With r2SCAN, we obtain for Br4I2Na3Y (P21/c) an atomic volume of 32.4 Å³/atom.
With r2SCAN, we obtain for AuKO5Y2 (P4/mbm) an atomic volume of 13.9 Å³/atom.
Calculations on GeS2 (P42/nmc) with r2SCAN+rVV10 yield an atomic volume of 22.1 Å³/atom. Experimentally, GeS2 (I-42d) has a volume of 22.88 Å³/atom (diffraction).
Calculations on AlInP4Tl2 (I-4) with r2SCAN+rVV10 yield an atomic volume of 24.8 Å³/atom.
Calculations on Ba3CaFe5LaO13 (P4/mmm) with r2SCAN+U yield an atomic volume of 13.3 Å³/atom.
With r2SCAN, we obtain for B6Hf2W (R-3m) an atomic volume of 9.4 Å³/atom.
Calculations on Hf3NiS6 (P31m) with r2SCAN yield an atomic volume of 20.0 Å³/atom.
With r2SCAN+rVV10, we obtain for Ba11Sb4Te5 (Cc) an atomic volume of 42.4 Å³/atom.
With r2SCAN+rVV10, we obtain for GeIn4Te4 (I-4) an atomic volume of 34.1 Å³/atom.
Calculations on Au3NTi2 (P-3m1) with r2SCAN yield an atomic volume of 14.9 Å³/atom.
Calculations on PbPtY (F-43m) with PBEsol yield an atomic volume of 24.6 Å³/atom.
Calculations on Al3Ge3NNa4O14 (P-4) with r2SCAN yield an atomic volume of 14.8 Å³/atom.